Mg3RbCsSiAs4 (space group P2)
functional: DD-RSH-CAM
theoretical smallest direct gap: 2.229 eV

Bi2Na3Rb2Cs (space group R-3m)
functional: revTPSS
volume: 46 Å³ per atom

Fr2AsOCl4F (space group I4mm)
functional: PBEsol
remark: without LO-TO splitting
highest zone-center phonon frequency: 831 cm⁻¹

WRu2Li (space group Fm-3m)
functional: HSE06
density of states within about 0.2 eV of the Fermi level: 0.574 states/eV per atom
mean Fermi velocity: 4.849 10⁵ m/s

Al3Pt2 (space group R-3m)
functional: PBEsol
theoretical band gap: 0.0 eV

MoRuTi2N2 (space group Imm2)
functional: r2SCAN
volume: 12 Å³ per atom

AlCuSTe (space group Cc), +1% biaxial strain parallel to (001)
functional: r2SCAN
longest distance from Te to its first shell of neighbours: 2.621 Å
strain normal to the (001) plane: -1.150 %

LiF (lithium fluoride) (space group I4/mmm)
functional: rVV10
remark: without LO-TO splitting
highest zone-center phonon frequency: 455 cm⁻¹
expt.: LiF (Fm-3m): highest zone-centre phonon = 305.2 cm⁻¹

Ca2FeCo3Si2P2 (space group C2), +2.4% biaxial strain in the (001) plane, other dimensions held
functional: PET-MAD-S 1.6 (machine-learned potential)
remark: without LO-TO splitting
highest zone-center phonon frequency: 383 cm⁻¹

NiTe (nickel(II) telluride) (space group R-3m), uniaxial strain ε = -1% along [1-100]
functional: r2SCAN+D3(BJ)
remark: without LO-TO splitting
highest zone-center phonon frequency: 248 cm⁻¹

KRhF6 (space group R-3)
functional: HISS
net magnetic moment: 0.2 μB per atom

TaCaP2 (space group R-3m)
functional: PBEsol
elastic constant C13: 76.14 GPa
elastic constant C33: 169.6 GPa
elastic constant C44: 89.85 GPa
Drude plasma energy (mean over directions): 4.311 eV
Drude plasma energy (in the basal plane): 4.851 eV
Drude plasma energy (along c): 2.946 eV